First-principles data

In4Se3S (space group P3m1) by PBE+D3(BJ) (remark: without LO-TO splitting) -> highest Γ-point phonon frequency 260 cm-1
Sr2SnRuO6 (space group I4/m) by MACE-MPA-0 (machine-learned potential) (remark: without LO-TO splitting) -> highest Γ-point phonon frequency 681 cm-1
δ-WN (space group P-6m2), +1.2% biaxial strain in the (0001) plane by PBE (remark: without LO-TO splitting) -> highest Γ-point phonon frequency 455 cm-1
CdHgTe2 (space group P3m1) by PET-MAD-S 1.6 (machine-learned potential) (remark: without LO-TO splitting) -> highest Γ-point phonon frequency 142 cm-1
zinc-blende CdSe (space group F-43m) by PET-OMat-S+D3(BJ) (machine-learned potential) (remark: without LO-TO splitting) -> highest Γ-point phonon frequency 167 cm-1; vs experiment: zone-centre TO phonon = 169 cm⁻¹ (zincblende, 300 K)
rock-salt AgCl (space group Fm-3m) by PBE+rVV10L (remark: without LO-TO splitting) -> highest Γ-point phonon frequency 109 cm-1; vs experiment: highest zone-centre phonon = 119 cm⁻¹ (25 K, far-infrared reflection)
MgCdZnO3 (space group P3m1) by SevenNet-0 (machine-learned potential) (remark: without LO-TO splitting) -> highest Γ-point phonon frequency 568 cm-1
TaNb4CN4 (space group P-6m2) by PET-OMAD-S (machine-learned potential) (remark: without LO-TO splitting) -> highest Γ-point phonon frequency 664 cm-1
PbTiN2 (space group R-3m) by PET-OMat-S (machine-learned potential) (remark: without LO-TO splitting) -> highest Γ-point phonon frequency 506 cm-1
MoSSe, 2D sheet, -3% biaxial strain in its plane by GFN1-xTB (tight binding) (remark: without LO-TO splitting) -> highest Γ-point phonon frequency 388 cm-1
B3AlP2As2 (space group Cm) by PBEsol (remark: without LO-TO splitting) -> highest Γ-point phonon frequency 726 cm-1
rock-salt LaAs (space group Fm-3m) by PBE+D3(BJ) (remark: without LO-TO splitting) -> highest Γ-point phonon frequency 138 cm-1
FeB-type TiSi (space group Pnma) by r2SCAN (remark: without LO-TO splitting) -> highest Γ-point phonon frequency 464 cm-1
cubic barium tin oxide, -0.75% uniaxial strain along [110] by PET-OMat-S (machine-learned potential) (remark: without LO-TO splitting) -> highest Γ-point phonon frequency 580 cm-1; vs experiment: BaSnO3 (cubic perovskite, Pm-3m): highest zone-centre phonon = 723 cm⁻¹ (single crystal, LO3 mode, flux-grown, far-IR spectroscopy)
GaAlPSb (space group R3m) by PBE (remark: without LO-TO splitting) -> highest Γ-point phonon frequency 364 cm-1
Al2Cu (space group P-3m1), +4.5% biaxial strain in the (11-20) plane, other dimensions held by PBEsol (remark: without LO-TO splitting) -> highest Γ-point phonon frequency 280 cm-1
Ag3Ga (space group Pm-3m) by PBEsol (remark: without LO-TO splitting) -> highest Γ-point phonon frequency 171 cm-1
InGaAlP3 (space group Imm2) by PBE (remark: without LO-TO splitting) -> highest Γ-point phonon frequency 419 cm-1
MgH2O2, 2D sheet by PBEsol (remark: without LO-TO splitting) -> highest Γ-point phonon frequency 3837 cm-1
hafnium orthosilicate (space group I-4m2), on the lattice of HfTiO4 by PBEsol (remark: without LO-TO splitting) -> highest Γ-point phonon frequency 677 cm-1; vs experiment: unstrained HfSiO4 (I41/amd): highest zone-centre phonon = 1018 cm⁻¹ (Raman spectroscopy)
wurtzite zinc(II) sulfide, +1% uniaxial strain along [0001], other dimensions held by PBE (remark: without LO-TO splitting) -> highest Γ-point phonon frequency 315 cm-1; vs experiment: unstrained ZnS (F-43m): highest zone-centre phonon = 277 cm⁻¹ (Raman scattering at room temperature)
InGaSeTe (space group R3m) by PET-OMat-S+D3(BJ) (machine-learned potential) (remark: without LO-TO splitting) -> highest Γ-point phonon frequency 249 cm-1
La2ZnTiO6 (space group Fm-3m) by SevenNet-l3i5 (machine-learned potential) (remark: without LO-TO splitting) -> highest Γ-point phonon frequency 791 cm-1
SnSi3Ge4 (space group Amm2), -3% biaxial strain in the (001) plane by PBE (remark: without LO-TO splitting) -> highest Γ-point phonon frequency 397 cm-1